Calculations on Sn2CuAu (space group No. 164) (+0.75% axial strain in the [1-100] direction) with GGA-PBE yield a lattice parameter a of 4.321 Å, a c-axis length of 5.344 Å, a D_calc of 9.632 g cm⁻³, a mean nearest-neighbour distance of 2.719 Å, a shortest Sn nearest-neighbour distance of 2.767 Å and a maximum first-shell bond length around tin of 2.883 Å. When unstrained Sn2CuAu (P-3m1) is measured, a = 4.26, c = 5.269 Å (single crystal, X-ray diffraction).

With WC, we obtain for NbTiO4 (space group No. 65) a calculated energy gap of 0.00 eV.

With r²SCAN, we obtain for MoTiTe4 (space group No. 187) (sheared by +2.25% between the [1-100] and [11-20] axes) an electronic density of states near the Fermi level (within about 0.2 eV) of 0.236 states/eV per atom.

With PBE0@PBE, we obtain for BiTaO4 (bismuth tantalate) (space group No. 31) a calculated min. direct gap of 4.804 eV. In the lab, BiTaO4 (P-1) shows a band gap of 2.77 eV (powder, UV-visible diffuse reflectance).

With GGA-PBEsol, we obtain for ordered CrW0.5Mo0.5N2 (space group No. 156) (-3.6% isotropic strain within the (0001) plane) (remark: doubtful) a lattice parameter a of 2.673 Å, a c-axis length of 21.98 Å, a D_calc of 10.74 g cm⁻³, a mean nearest-neighbour distance of 2.039 Å, a shortest Mo nearest-neighbour distance of 2.136 Å and a maximum first-shell bond length around molybdenum of 2.186 Å.

Calculations on NiCo5HfGe6 (space group No. 35) (under uniaxial strain of +2.25% in the [100] direction, other dimensions fixed) with SevenNet-l3i5 (machine-learned potential) yield a strain energy of 4.477 meV atom⁻¹ and a uniaxial normal stress (compression negative) of 4.700 GPa.

Calculations on Ta2SiN (space group No. 123) with PET-OMat-S (machine-learned potential) yield a volume of 14.0 Å3/atom.

Calculations on rutile GeO2 (space group P42/mnm) (+0.8% biaxial strain in the (001) plane) with GGA-PBE yield a calculated min. direct gap of 1.984 eV. In experiments on unstrained GeO2 (rutile, P42/mnm), the band gap is 4.68 eV.

With MACE-MPA-0 (machine-learned potential), we obtain for NbScSr2O6 (space group No. 87) a formation energy of -3.24 eV per atom.

Calculations on RuZr3Ni2Si3 (space group P3m1) with GGA-PBE (remark: doubtful) yield an electronic density of states near the Fermi level (within about 0.2 eV) of 0.249 states/eV per atom.

With MACE-MPA-0 (machine-learned potential), we obtain for ordered In0.5Al0.5Sb (space group No. 8) (-2% axial strain in the [001] direction) a volume of 32.6 Å3/atom.

Calculations on Ga4NPSb2 (space group No. 160) (pressurized to 1 GPa) with GGA-PBEsol yield a volume of 21.5 Å3/atom.

Calculations on LiMnO2 (lithium manganese(III) oxide) (space group No. 13) (pressurized to 6 GPa) with revPBE yield a magnetization M of 0.00 μ_B/atom.

Calculations on Hg (mercury) (space group No. 191) (-1.6% axial strain in the [0001] direction) with GGA-PBE yield a strain energy of 0.619 meV atom⁻¹ and a uniaxial normal stress (compression negative) of -0.342 GPa.

Calculations on Al2BiScO6 (space group No. 146) with r2SCAN+rVV10 yield a formation energy of -2.93 eV per atom.

Calculations on Cu3TaTe4 (space group P-43m) with PET-MAD-S 1.6 (machine-learned potential) yield a volume of 26.5 Å3/atom.